First-principles data

When HgZn₃S₂Se₂ [Pm] is calculated with AM05, the computed band gap Eg is 0.70 eV.
When RbK₄CuSb₂ [R3̄m] is calculated with PBEsol+D3, the computed band gap Eg is 0.93 eV.
We ran PBEsol on NbPd₂Pt [P4/mmm] and found that its computed band gap Eg is 0.00 eV.
We ran HSE06 on AgAsO₃ [R3̄] and found that its computed band gap Eg is 2.18 eV.
We ran DD-RSH-CAM on anatase TiO2 [I41/amd] (+1% uniaxial strain along [110]) and found that its computed band gap Eg is 4.44 eV. Measurements on unstrained TiO2 (anatase, I41/amd) find a band gap of 3.2 eV.
When zincblende cadmium selenide [F4̄3m] (-1.6% uniaxial strain along [111]) is calculated with HSE06, the computed band gap Eg is 1.46 eV. Experimentally, unstrained CdSe (zincblende, F-43m) has a band gap of 1.7 eV (300 K).
We ran RS-DDH on Cu2SnCl6 [R3] (+3% biaxial strain in the (0001) plane) and found that its computed band gap Eg is 2.53 eV.
We ran DD-r2SCANH on AgBTeSe [I2₁2₁2₁] and found that its computed band gap Eg is 2.02 eV.
We ran PBEsol+DMFT on Mo₃AlNi₂ [P3m1] and found that its computed band gap Eg is 0.00 eV.
We ran PBEsol on Ca₂HfZrGe₂O₁₀ [P1̄] (remark: doubtful: the cell's symmetry or starting geometry may have kept it from a lower structure) and found that its computed band gap Eg is 3.76 eV.
When Rb₂LiIrI₆ [P3̄m1] (at 4 GPa) is calculated with HSE06, the computed band gap Eg is 2.16 eV.
When Li₂CaSiSe₄ [I4̄] is calculated with r2SCAN50, the computed band gap Eg is 6.08 eV.
When Ra2SrCaBr8 [C2/m] (+3% uniaxial strain along [010]) is calculated with PBEsol, the computed band gap Eg is 3.91 eV.
We ran LMBJ on CsKH₂S₂ [Pm] and found that its computed band gap Eg is 5.30 eV.
When InAl₂As₃ [Imm2] is calculated with HSE12, the computed band gap Eg is 2.18 eV.
When HfSnSe₃Te [P3m1] is calculated with vdW-DF3-opt1, the computed band gap Eg is 0.00 eV.
When PbHg3Se2Te2 [Cm] is calculated with HSE06, the computed band gap Eg is 0.75 eV.
We ran HSE06 on Hf₃ZrCN₃ [Pm3̄m] (+1.6% biaxial strain in the (110) plane) and found that its computed band gap Eg is 0.00 eV.
We ran HSEsol on NiCu4Sn [F-43m] and found that its computed band gap Eg is 0.00 eV.
We ran r2SCANh on MgLaNO [P4/mmm] and found that its computed band gap Eg is 1.26 eV.
We ran HSE12s on B2 AlRu [Pm3̄m] and found that its computed band gap Eg is 0.00 eV. Measurements on it find a band gap of 0 eV (metallic, no gap).
When wurtzite cadmium sulfide [P6₃mc] is calculated with B3LYP, the computed band gap Eg is 2.47 eV. Experiment gives it a band gap of 2.4 eV (bulk).
We ran r2SCAN+SOC on Cd2B [P-3m1] (on the lattice of Mg2B) and found that its computed band gap Eg is 0.00 eV.
When Hf₄AgN₂S [P6̄m2] is calculated with HSE06, the computed band gap Eg is 0.00 eV.
We ran r2SCAN on Sr₃CaO₈ [P2] and found that its computed band gap Eg is 3.53 eV.
We ran PBEsol on YIn₂GaN₄ [Pm] and found that its computed band gap Eg is 0.65 eV.
When bismuth selenide (Bi₂Se₃) [P2₁/m] is calculated with HSE06, the computed band gap Eg is 1.53 eV. In experiments on Bi2Se3 (phase not stated), the band gap is 0.3 eV (direct).
We ran DD-r2SCANH on MgCdZnS₃ [Cm] and found that its computed band gap Eg is 3.85 eV.
We ran TASK on InNbO4 [P21/c] and found that its computed band gap Eg is 2.97 eV.
When calcium indate (CaIn₂O₄) [Cmcm] (+0.5% biaxial strain in the (100) plane) is calculated with BLYP, the computed band gap Eg is 1.30 eV. Measurements on unstrained CaIn2O4 (Pnma) find a band gap of 3.2 eV (powder, approximate, RuO2-loaded photocatalyst).
When AgPd [P4/nmm] (4 + 4 superlattice) is calculated with HSE12s, the computed band gap Eg is 0.00 eV.
We ran HSE06 on Mo2SnPbO8 [P21] and found that its computed band gap Eg is 4.37 eV.